How well do first-principles methods describe L12 Ag3In (Pm-3m)?

Volume: calculated: DFT-LDA 17.11 Å³/atom; SevenNet-l3i5 (machine-learned potential) 19.09 Å³/atom; DFT (PBE) 18.93 Å³/atom; r2SCAN meta-GGA 18.4 Å³/atom | lab: 17.79 Å³/atom (diffraction)
Lattice constant a: calculated: DFT-LDA 4.085 Å | lab: 4.144 Å (diffraction)